First-principles data

Task: estimate the r²SCAN result for Ga2AgCuMn4 in Pm (remark: doubtful: the run may have ended in a false, metastable or unconverged electronic or spin state).
Answer: heat of formation 0.28 eV atom⁻¹

Task: estimate the PET-OMat-S (machine-learned potential) result for AlB3N4 in Amm2.
Answer: heat of formation -0.99 eV atom⁻¹

Q: What does MACE-MPA-0 (machine-learned potential) give for Al6Si5 in R-3c?
A: The heat of formation is 0.15 eV atom⁻¹.

Task: estimate the GGA-PBEsol result for Sm6O6TeS2 in P-31m.
Answer: heat of formation -2.79 eV atom⁻¹

Q: What does HSE06+D3(BJ) give for CAl4I6O in R3m?
A: The heat of formation is -0.59 eV atom⁻¹.

Task: estimate the r2SCAN+rVV10 result for Sn5GaMg4 in P4/mmm.
Answer: heat of formation -0.04 eV atom⁻¹

As measured, ScP (Fm-3m) has a formation enthalpy of -343 kJ/mol, or -1.78 eV/atom (298 K, Knudsen effusion at 1767-2209 K).
Task: estimate the PET-OMAD-S (machine-learned potential) result for ScP in P6_3/mmc (starting from the wurtzite structure).
Answer: heat of formation -1.27 eV atom⁻¹

Task: estimate the MS1 result for Sn3PdBa in I4mm (remark: doubtful: it includes the strain energy of another functional's geometry).
Answer: heat of formation -0.74 eV atom⁻¹

Q: What does r2SCAN+SOC give for AlGa3Hf4 in Pmm2?
A: The heat of formation is -0.55 eV atom⁻¹.

Q: What does SevenNet-0 (machine-learned potential) give for Al2In3AsSb4 in Imm2?
A: The heat of formation is -0.17 eV atom⁻¹.

Q: What does GGA-PBEsol give for Sc3HfN4 in Cmmm?
A: The heat of formation is -2.11 eV atom⁻¹.

Task: estimate the HSE result for Mg3Ti5 in Cmmm.
Answer: heat of formation 0.25 eV atom⁻¹